- quartz (SiO2) (space group P3221, trigonal): BKS (force field) V/N 12.7 Å3/atom; vs lab value: volume = 12.56 Å³/atom (diffraction)
- 1T-PtSSe: PBE+D3(BJ) V/N 18.4 Å3/atom